First-principles data

| Crystal | Space group | System | Functional | Remark | Result | experiment |
|---|---|---|---|---|---|---|
| V3PdHg8 | P4/mmm, No. 123 | - | optB88-vdW | doubtful: it includes the strain energy of another functional's geometry | energy of formation 0.06 eV/atom | - |
| W3Mo5N8 | P-6m2 | at 20 GPa | r²SCAN | - | density of states within about 0.4 eV of the Fermi level 0.337 states/eV per atom | - |
| Cu3SbS4 | I-43m | - | PET-MAD-S 1.6 (machine-learned potential) | - | lowest optical phonon at the zone centre (negative if imaginary) -88.19 cm⁻¹ | - |
| tantalum diselenide (TaSe2) | P6_3/mmc, No. 194 | 2 GPa | PBE+D3(BJ) | - | density of states within about 0.2 eV of the Fermi level 0.819 states/eV per atom; Drude plasma energy (mean over directions) 3.086 eV; Drude plasma energy (in the basal plane) 3.431 eV; Drude plasma energy (along c) 2.243 eV; resistivity times mean free path, ρλ (mean over directions) 15.77 10⁻¹⁶ Ω m²; resistivity times mean free path, ρλ (in the basal plane) 12.03 10⁻¹⁶ Ω m² | TaSe2 (P63/mmc): plasma energy = 0.746 eV (along c, from the spectral weight below 2,000 cm⁻¹, by infrared reflectivity, on a single crystal); TaSe2 (P63/mmc) at ambient pressure: plasma energy = 0.746 eV (single crystal, along c, polarised reflectivity) |
| zirconium silicate (ZrSiO4) | F-43m, No. 216 | - | GGA-PBEsol | - | volume 23.4 Å³/atom | ZrSiO4 (I41/amd): volume = 10.94 Å³/atom (diffraction) |
| paraelectric lithium niobate | - | under uniaxial strain of +3% in the [1-100] direction, other dimensions fixed | optB88-vdW | doubtful | hole mass (harmonic mean over directions) 1.862 m_e | - |
| InGa6AlN8 | P-42m, No. 111 | under biaxial strain of -2.4% in the (001) plane | HSE06@PBE | - | calculated band gap 2.63 eV | - |
| ScGe2SbTe5 | P3m1, No. 156 | under biaxial strain of +1.2% in the (0001) plane | DFT-LDA | - | volume 28.4 Å³/atom | - |
| TaNbRu6 | P4/mmm, No. 123 | under biaxial strain of -0.8% in the (001) plane | GGA-PBE | - | density of states within about 0.2 eV of the Fermi level 1.094 states/eV per atom | - |
| CdZnSSe | Pmm2, No. 25 | uniaxial strain ∥ [010]: +1.2% | r²SCAN | - | hole mass (harmonic mean over directions) 0.323 m_e | - |
| BaTiO2S | Pmm2, No. 25 | under biaxial strain of -2.4% in the (010) plane | PBE0 | - | calculated band gap 3.24 eV | - |
| 39R-silicon carbide | - | under biaxial strain of +3% in the (11-20) plane | GGA-PBEsol | - | calculated band gap 1.44 eV | unstrained SiC (6H): band gap = 3.0 eV (approximate value) |
| Na2Mn2PAs | P4mm | spins alternating (100) planes | r²SCAN | doubtful: it includes the strain energy of another functional's geometry | energy relative to the ferromagnetic start -747.2 meV per Mn atom | - |
| In4C3 | R-3m, No. 166 | - | AM05 | - | calculated band gap 0.00 eV | - |
| K4PtPdC4 | P-3m1, No. 164 | - | GGA-PBEsol | - | volume 23.4 Å³/atom | - |
| La3Al3N2O6 | Cm | +3% uniaxial strain along [010], other dimensions held | GGA-PBEsol | - | mean distance to the nearest neighbour 1.930 Å; shortest distance from La to its first shell of neighbours 2.305 Å; longest distance from La to its first shell of neighbours 2.654 Å | - |
| B2 iron monoaluminide | - | under biaxial strain of +2.4% in the (001) plane | CHGNet 0.3.0 (machine-learned potential) | without LO-TO splitting | top optical phonon 242 cm-1 | - |
| Ta3NbCo8 | R3m, No. 160 | ferromagnetically ordered | LAK | - | net moment 1.14 μB/atom | - |
| BAl3P2As2 | Pmm2, No. 25 | - | GGA-PBE | - | volume 19.7 Å³/atom | - |
| BiIn3PAs3 | Amm2, No. 38 | - | PBE+D3(BJ) | - | density of states within about 0.2 eV of the Fermi level 0.225 states/eV per atom | - |
| SiSn | Pmma | - | GGA-PBE | - | lowest optical phonon at the zone centre (negative if imaginary) 60.62 cm⁻¹ | - |
| normal spinel magnesium gallate | - | under biaxial strain of +1% in the (001) plane | PET-OMAD-S (machine-learned potential) | - | energy relative to the unstrained cell 1.248 meV/atom; mean in-plane stress, positive in tension 1.895 GPa | - |
| B1 zirconium carbide | - | - | WC | - | volume 12.8 Å³/atom | volume = 12.98 Å³/atom (298 K, diffraction) |
| WSiC2 | Pmn21 | - | GGA-PBEsol | - | lattice constant a 3.083 Å; lattice constant b 6.635 Å; lattice constant c 4.490 Å; density 8.532 g/cm³; mean distance to the nearest neighbour 1.908 Å; shortest distance from C to its first shell of neighbours 1.875 Å | - |
| A15 Nb3Pt | Pm-3n | at 4 GPa | GGA-PBEsol | - | volume 16.6 Å³/atom | Nb3Pt (Pm-3n) at ambient pressure: volume = 16.96 Å³/atom (diffraction) |
| Cd5HgSe2Te4 | P3m1, No. 156 | - | PBE+D4 | - | calculated band gap 0.00 eV | - |
| TaRuIrCo | Pmmm, No. 47 | - | GGA-PBEsol | - | density of states within about 0.2 eV of the Fermi level 0.816 states/eV per atom; mean Fermi velocity 4.010 10⁵ m/s | - |
| TiVMnFe | P4mm, No. 99 | 5 GPa | LAK | doubtful: the average over energy may be far from the value at the Fermi level itself, and can even change the other way | density of states within about 0.2 eV of the Fermi level 0.201 states/eV per atom | - |
| NbOF2 | P4/mmm, No. 123 | - | GGA-PBEsol | - | calculated band gap 0.00 eV | - |
| WSSe | P-3m1, No. 164 | uniaxial strain ∥ [1-100]: +2.4% | PBE+D3(BJ) | - | lowest optical phonon at the zone centre (negative if imaginary) 26.58 cm⁻¹ | - |
| beta-NaFeO2-type magnesium silicon nitride | - | under biaxial strain of -0.5% in the (010) plane | GGA-PBE | - | volume 10.8 Å³/atom | - |
| GeSiO4 | Cmmm | +2.4% biaxial strain in the (001) plane, other dimensions held | vdW-DF2 | - | energy relative to the unstrained cell 11.55 meV/atom; mean in-plane stress, positive in tension 7.616 GPa | - |